Computed values

ZrSnS4 (P2/m) by PBE+D3(BJ) -> volume per atom 22.3 Å^3/atom
CuAsTe2 (R-3m) by DFT (PBEsol) -> volume per atom 22.2 Å^3/atom
indium(III) nitride (InN) by MACE-MPA-0 (machine-learned potential) -> volume per atom 16.2 Å^3/atom; vs expt.: volume = 15.39 Å³/atom (diffraction)
AlN (F-43m) by PET-OMat-S (machine-learned potential) -> volume per atom 10.7 Å^3/atom; vs expt.: AlN (P63mc): volume = 10.43 Å³/atom (diffraction)